Simulation summary

With PBEsol, we obtain for MnRh5Se8 (I-4m2) a lattice constant a of 7.243 Å and a lattice constant c of 10.24 Å.
With r2SCAN, we obtain for Rh_Ir in IrAlF6 (R-3) (1 in 4) a lattice constant a of 4.869 Å, a lattice constant c of 13.15 Å, a mean distance from the doped site to its 6 nearest neighbours of 1.986 Å and a change in volume per atom of -0.385 %.
Calculations on ScAgZrS4 (Imma) with r2SCAN yield a lattice constant a of 7.589 Å, a lattice constant b of 7.593 Å and a lattice constant c of 10.74 Å.
With r2SCAN, we obtain for Sc2HfCu (P4/mmm) a lattice constant a of 3.170 Å, a lattice constant c of 7.992 Å, a density of 6.862 g/cm³, a mean distance to the nearest neighbour of 2.900 Å and a shortest distance between two atoms of 2.810 Å.
With r2SCAN, we obtain for GaAlP2 (P3m1) a lattice constant a of 3.852 Å and a lattice constant c of 6.346 Å.
Calculations on Pt_Al (site 1 of 2) in D022 vanadium trialuminide (1 in 27) with r2SCAN yield a lattice constant a of 3.754 Å, a lattice constant c of 8.217 Å, a mean distance from the doped site to its 12 nearest neighbours of 2.734 Å and a change in volume per atom of 0.242 %.
With PBEsol, we obtain for SrYAu2Zn2 (C2/m) a lattice constant a of 7.806 Å, a lattice constant b of 4.522 Å, a lattice constant c of 7.549 Å, a density of 8.741 g/cm³, a mean distance to the nearest neighbour of 2.809 Å and a mean distance from Y to its 12 nearest neighbours of 3.053 Å.
Calculations on Sn_Pb (site 2 of 2) in Cs3RbCd2Pb2 (Pm) (1 in 8) with HSE06 yield a lattice constant a of 7.390 Å, a lattice constant b of 7.064 Å, a lattice constant c of 7.644 Å, a mean distance from the doped site to its 2 nearest neighbours of 2.797 Å and a change in volume per atom of -0.344 %.
Calculations on In_Ga (12-fold site) in IrGa2 (P-62m) (1 in 18) with r2SCAN yield a lattice constant a of 7.138 Å, a lattice constant c of 3.081 Å, a mean distance from the doped site to its 12 nearest neighbours of 2.861 Å and a change in volume per atom of 1.781 %.
Calculations on P substituting for Se in PbSnSSe (P21/m) (1 in 8) with r2SCAN yield a lattice constant a of 7.298 Å, a lattice constant b of 4.215 Å, a lattice constant c of 7.335 Å, a mean distance from the doped site to its 6 nearest neighbours of 2.876 Å and a change in volume per atom of -3.557 %.
With r2SCAN, we obtain for pyrite-type cadmium peroxide a lattice constant a of 5.331 Å. In the lab, it shows a = 5.313 Å (cubic).
Calculations on neptunium tribromide (P63/m) with PBEsol yield a lattice constant a of 7.787 Å, a lattice constant c of 4.352 Å, a density of 6.928 g/cm³, a mean distance to the nearest neighbour of 3.003 Å and a shortest distance between two atoms of 3.003 Å. Experimentally, NpBr3 (P63/m) has a = 7.917, c = 4.382 Å (diffraction) and a density of 6.62 g/cm³ (α, hexagonal).
Calculations on NiAg2Cu5 (Pmmm) with r2SCAN yield a lattice constant a of 2.681 Å, a lattice constant b of 5.306 Å and a lattice constant c of 7.214 Å.
With PBEsol, we obtain for DyTl3 (Pm-3m) a lattice constant a of 4.692 Å. As measured, DyTl3 (Pm-3m) has a = 4.672 Å (AuCu3 type, X-ray diffraction).
With r2SCAN, we obtain for Ni_Al in TiMo2Al (F-43m) (1 in 16) a lattice constant a of 6.274 Å, a mean distance from the doped site to its 8 nearest neighbours of 2.634 Å and a change in volume per atom of -0.476 %.
Calculations on kermesite (Sb2OS2) (P-1) with r2SCAN+D3(BJ) yield a lattice constant a of 5.840 Å, a lattice constant b of 8.114 Å, a lattice constant c of 10.68 Å, a density of 4.865 g/cm³, a mean distance to the nearest neighbour of 2.286 Å and a mean spacing of the layers of 5.349 Å. When Sb2OS2 (P-1) is measured, a = 8.142, b = 10.697, c = 5.784 Å (single crystal, single-crystal X-ray diffraction, on the paper's own axes) and the density is 4.68 g/cm³ (kermesite).
Calculations on Au_Cu in La3Cu4Al4 (I-42m) (1 in 12) with r2SCAN yield a lattice constant a of 7.717 Å, a lattice constant c of 7.719 Å, a mean distance from the doped site to its 4 nearest neighbours of 2.602 Å and a change in volume per atom of 0.857 %.
With r2SCAN, we obtain for Bi2Si2O7 (C2/m) a lattice constant a of 7.094 Å, a lattice constant b of 9.268 Å and a lattice constant c of 4.714 Å.
Calculations on HfZr3Sb2P2 (P3m1) with r2SCAN yield a lattice constant a of 3.833 Å and a lattice constant c of 13.27 Å.
With r2SCAN, we obtain for Ta2RuPt (I4/mmm) a lattice constant a of 4.068 Å and a lattice constant c of 7.699 Å.
With r2SCAN, we obtain for Cl_O in La5Sn3O (Fmmm) (1 in 4) a lattice constant a of 12.29 Å, a lattice constant b of 12.28 Å, a lattice constant c of 14.84 Å, a mean distance from the doped site to its 4 nearest neighbours of 2.750 Å and a change in volume per atom of 0.970 %.
Calculations on Pt_Pd in Y3IrPd2Al3 (P31m) (1 in 6) with r2SCAN yield a lattice constant a of 7.032 Å, a lattice constant c of 4.133 Å, a mean distance from the doped site to its 9 nearest neighbours of 2.887 Å and a change in volume per atom of -0.126 %.
Calculations on Pb_Ga in BaZn3Ga4 (P4/mmm) (1 in 16) with r2SCAN yield a lattice constant a of 4.488 Å, a lattice constant c of 8.201 Å, a mean distance from the doped site to its 5 nearest neighbours of 2.806 Å and a change in volume per atom of 2.196 %.
Calculations on Sn_Bi in LiBi (P4/mmm) (1 in 16) with r2SCAN (remark: doubtful: the k-mesh, or the interpolation on it, may be too coarse) yield a lattice constant a of 3.339 Å and a lattice constant c of 4.210 Å.
With r2SCAN, we obtain for MgCd2HgTe4 (Amm2) a lattice constant a of 4.632 Å, a lattice constant b of 9.234 Å and a lattice constant c of 13.07 Å.
With r2SCAN, we obtain for Pb_Mo in Ti3Mo3Al2 (R32) (1 in 12) a lattice constant a of 7.142 Å, a lattice constant c of 8.670 Å, a mean distance from the doped site to its 14 nearest neighbours of 3.012 Å and a change in volume per atom of 1.710 %.
Calculations on In5Al2P4Sb3 (Cm) with r2SCAN yield a lattice constant a of 7.423 Å, a lattice constant b of 4.286 Å and a lattice constant c of 24.75 Å.
With r2SCAN, we obtain for Si_Ge (site 2 of 7) in Sn5Ge7 (Cm) (7.14% Si) a lattice constant a of 22.15 Å, a lattice constant b of 4.259 Å, a lattice constant c of 7.021 Å, a mean distance from the doped site to its 4 nearest neighbours of 2.525 Å and a change in volume per atom of -0.563 %.
With r2SCAN, we obtain for Si_Cr in MoSi2-type Cr2Al (1 in 18) a lattice constant a of 2.928 Å, a lattice constant c of 8.648 Å, a mean distance from the doped site to its 4 nearest neighbours of 2.449 Å and a change in volume per atom of 0.094 %.
Calculations on V2CoPd (P4/mmm) with r2SCAN yield a lattice constant a of 2.616 Å, a lattice constant c of 7.386 Å, a density of 8.780 g/cm³, a mean distance to the nearest neighbour of 2.533 Å and a shortest distance between two atoms of 2.506 Å.
With r2SCAN, we obtain for L12 ScIr3 (Pm-3m) a lattice constant a of 3.927 Å, a density of 17.05 g/cm³, a mean distance to the nearest neighbour of 2.777 Å and a mean distance from Sc to its 12 nearest neighbours of 2.777 Å.
Calculations on Al substituting for Si (site 4 of 4) in HfSi2C3 (P3m1) (6.25% Al) with r2SCAN yield a lattice constant a of 3.236 Å, a lattice constant c of 16.18 Å, a mean distance from the doped site to its 4 nearest neighbours of 2.030 Å and a change in volume per atom of 0.804 %.